First-principles data

Within r²SCAN+D3(BJ)-ATM, Sc2PBi (No. 166) is found to have a density of states within about 0.4 eV of the Fermi level of 0.331 states/eV per atom.
Within GGA-PBEsol, Sn4AuCo (No. 123) is found to have a calculated band gap of 0.00 eV.
the Bi2AuSr (100) surface (No. 129) (7.1 Å thick film) was studied in HSE, where its density of states within about 0.2 eV of the Fermi level equals 0.657 states/eV per atom.
Within PET-OMat-S (machine-learned potential), Co substituting for Mg (4-fold site) in Mg9Si5 (P63/m) (1 in 18) is found to have a substitution energy of 0.39 eV.
Mg4ZnIn5 (P-1) was studied in HSE, where its density of states within about 0.4 eV of the Fermi level equals 0.340 states/eV per atom.
Within HSE, the Ge6SiC (11-20) surface (No. 160) (5.7 Å thick film) is found to have a work function of 4.82 eV.
Within EAM (force field), TaTi8 (No. 139) is found to have a volume of 17.9 Å³ per atom.
A neutral Ti vacancy (site 4 of 4) in ZrTi4VN6 (P1) (36-atom cell) was studied in HSE, where its density of states within about 0.4 eV of the Fermi level equals 0.227 states/eV per atom.
Within GGA-PBEsol, K on the Ca site (11-fold site) in Ca3SiO (No. 74) (1-in-18 replacement) is found to have a substitution energy of 2.01 eV.
Within GGA-PBEsol, a neutral Tl-on-K antisite in KTl2TaSe4 (I-42m) (32-atom cell, from the pure elements) is found to have a defect formation energy of 1.57 eV.
the Fe7Mn (010) surface (No. 65) (3.9 Å thick film) was studied in GGA-PBEsol (remark: doubtful), where its surface energy equals 2.87 J/m².
Within r²SCAN, Zn on the Ag site in AgCo3 (No. 187) (1-in-9 replacement) is found to have a lattice constant a of 2.604 Å, a lattice constant c of 8.461 Å and a change in volume per atom of -0.861 %.
Within r²SCAN+D3(BJ), Be on the Sn site in Sr2PbO4-type SnCd2O4 (1-in-4 replacement) (remark: doubtful: the cell isn't fully relaxed) is found to have a substitution energy of 3.63 eV.
Within r²SCAN+D3(BJ), a sheet of PdSeS (P3m1) (5 layers) is found to have a density of states within about 0.2 eV of the Fermi level of 0.320 states/eV per atom.
Within r²SCAN+SOC, the MgBaF4 (010) surface (No. 63) (7.2 Å thick film) is found to have an ionization potential of 8.69 eV.
the CuHfSc2 (110) surface (No. 123) (6.7 Å thick film) was studied in r²SCAN, where its mean distance to the nearest neighbour equals 2.787 Å, its distance between the film's outermost nuclei equals 4.377 Å and its shortest distance between two atoms equals 2.674 Å.
The (110) surface of V5W4Cr (P4/mmm) (4.3 Å film) was studied in PET-OMat-S (machine-learned potential), where its surface energy equals 2.77 J/m².
Cu2Ni3Co2Ru (No. 12) was studied in GGA-PBEsol, where its energy of formation equals 0.15 eV per atom.
Within GGA-PBEsol, the ZnCd5S2Se4 (10-10) surface (No. 157) (6.3 Å thick film) is found to have a calculated smallest direct gap of 1.815 eV.
Within PET-MAD-S 1.6+D3(BJ) (machine-learned potential), ordered Sn0.8Ge0.2S0.8Se1.2 (No. 8) is found to have an energy of formation of -0.44 eV per atom.
YTa7Se4 (Amm2) (middle pair) was studied in DFT-LDA, where its density of states within about 0.4 eV of the Fermi level equals 0.620 states/eV per atom.
A (110)-oriented film of AlRh2Ta (~10 Å thick, outermost Al replaced by Ga) was studied in N12, where its calculated band gap equals 0.00 eV.
In the lab, Co (cubic close-packed (fcc), nanocrystalline, Fm-3m) shows an ordered moment of 1.8 μB (film, 21.6 nm, for Co, 300 K, SQUID magnetometry). Co (No. 225) was studied in DFT-LDA, where its density of states within about 0.4 eV of the Fermi level equals 1.294 states/eV per atom, its spin polarisation near the Fermi level equals -43.22 % and its largest spin moment on one atom equals 1.626 μB.
Within HSE, the Rh5FeMg4 (101) surface (No. 123) (9.0 Å thick film) is found to have a work function of 3.66 eV.
Within r²SCAN, La2NTe (No. 129) is found to have a volume of 26.7 Å³ per atom.
Within HSE12s, Zn2Ni3La (No. 191) is found to have a density of states within about 0.4 eV of the Fermi level of 0.372 states/eV per atom.
the Mo4VTa5 (110) surface (No. 123) (4.5 Å thick film) was studied in HSE, where its work function equals 4.51 eV.
FeRh2In (Fm-3m) was studied in r²SCAN, where its lattice constant a equals 6.206 Å.
Co2FeHf6N6 (No. 69) was studied in GGA-PBEsol, where its density of states within about 0.4 eV of the Fermi level equals 0.374 states/eV per atom, its spin polarisation near the Fermi level equals -8.36 %, its largest spin moment on one atom equals 0.561 μB and its energy of mixing from Hf2CoN2 and Hf2FeN2 in the I4/mmm structure equals 0.141 meV/atom.
Within r²SCAN, the D03 Fe3Ge (110) surface (8.0 Å thick film) is found to have a net moment of 1.97 μB per atom.
Within r²SCAN+D3(BJ), a 2D sheet of RhClI2 (No. 12) (number of layers: 2) is found to have an electron affinity of 4.64 eV.
Within DFT-LDA, the (110) surface of Zr3Ti2Zn (P4/mmm) (4.3 Å film) is found to have a work function of 4.03 eV.